Calculated properties

Within r2SCAN+D3(BJ), the neutral S vacancy in InGaSSe (P$\bar{6}$m2, #187) (32 atoms per supercell, pure elements as reference) is found to have an E$_{form}$ of 2.63 eV. Within GGA-PBEsol, KRb3Ta4O12 (Cm, no. 8) is found to have a theoretical bandgap energy of 3.57 eV. In the lab, SnF2 (P212121) shows a volume of 18.11 Å³/atom (diffraction). Within SevenNet-0 (machine-learned potential), SnF$_{2}$ (P4$_{1}$2$_{1}$2, #92) is found to have a cell volume per atom of 19.3 Å³ per atom. Within GGA-PBE, the (001) surface plane of MoPt2-type VNi$_{2}$ (7.5 Å thick layer) is found to have a surface energy per unit area of 2.94 J m-2. Within HSE06@PBE, In$_{2}$GaAl$_{2}$P$_{5}$ (Cm, #8) is found to have a theoretical bandgap energy of 2.15 eV. The (100) surface of SnSb (Pmna) (12.0 Å film) was studied in GGA-PBEsol, where its work function equals 4.16 eV. The (11$\bar{2}$0) surface plane of TaNbC$_{2}$ (P$\bar{6}$m2, #187) (4.5 Å thick layer) was studied in DFT-LDA, where its surface energy per unit area equals 2.99 J m-2. Within PW91, Al3GaB2P6 (Pm) is found to have a theoretical bandgap energy of 0.91 eV. Experiment gives unstrained FePd (L1_0, P4/mmm) a = 2.73, c = 3.73 Å (small primitive tetragonal cell). L10 FePd (P4/mmm, #123) (at a (001) biaxial strain of +1.2%) was studied in GGA-PBE, where its cell length a equals 2.741 angstrom and its c lattice constant equals 3.725 angstrom. Co$_{4}$SiGe$_{3}$ (R3, #146) was studied in GGA-PBE, where its highest zone-center phonon frequency of the computed cell equals 380.8 cm^-1 and its energy of mixing ΔE$_{mix}$ (reference states: CoSi and CoGe, both in space group P213) equals 18.46 meV per atom. Pb substituting for In (next to 1 Ga and 3 S) in In2Ga2SSe3 (P3m1) (12.5% Pb) was studied in HSE03 (remark: doubtful: the step to a band edge, which was taken from another method's bands, may not hold here), where its theoretical HOMO-LUMO energy gap ΔE$_{HL}$ equals 0.000 eV. Within r²SCAN, substitutional Ga on the Ge site in WMoGeSi$_{3}$ (Cm, #8) (dopant: Ga, 25%) is found to have a cell length a of 8.559 angstrom, a b-axis lattice constant of 3.233 angstrom, a c lattice constant of 6.467 angstrom, a mean distance between the dopant and its 10 nearest neighbours of 2.656 angstrom and a relative change in volume per atom of 0.005 %.